When Cu2CdIn2Se5 (Cm) (+0.8% (001) biaxial strain) is calculated with r2SCAN meta-GGA, the calculated band gap is 0.0 eV.
We ran mBEEF on Zr2FeRh (P4/mmm) and found that its calculated band gap is 0.0 eV.
We ran r2SCAN meta-GGA on TiBrI2 (Ama2) and found that its calculated band gap is 0.0 eV.
We ran GGA-PBEsol on Ca3Cu3Ga6Sn2Si (C2) (at 6 GPa) and found that its calculated band gap is 0.0 eV.
When chalcopyrite AgInTe2 is calculated with HSE06 hybrid DFT, the calculated band gap is 1.0 eV. Measurements on AgInTe2 (I-42d) find a band gap of 1.04 eV.
We ran evGW@r2SCAN on Pb4Cd2TeSSe4 (C2) and found that its calculated band gap is 0.9 eV.
When Si5C2Ge3 (R3m) (+2.25% shear strain between [11-20] and [1-100]) is calculated with GGA-PBEsol, the calculated band gap is 0.0 eV.
We ran HSEsol on KLaTi2O6 (Amm2) (in the KLaZr2O6 lattice) and found that its calculated band gap is 3.8 eV.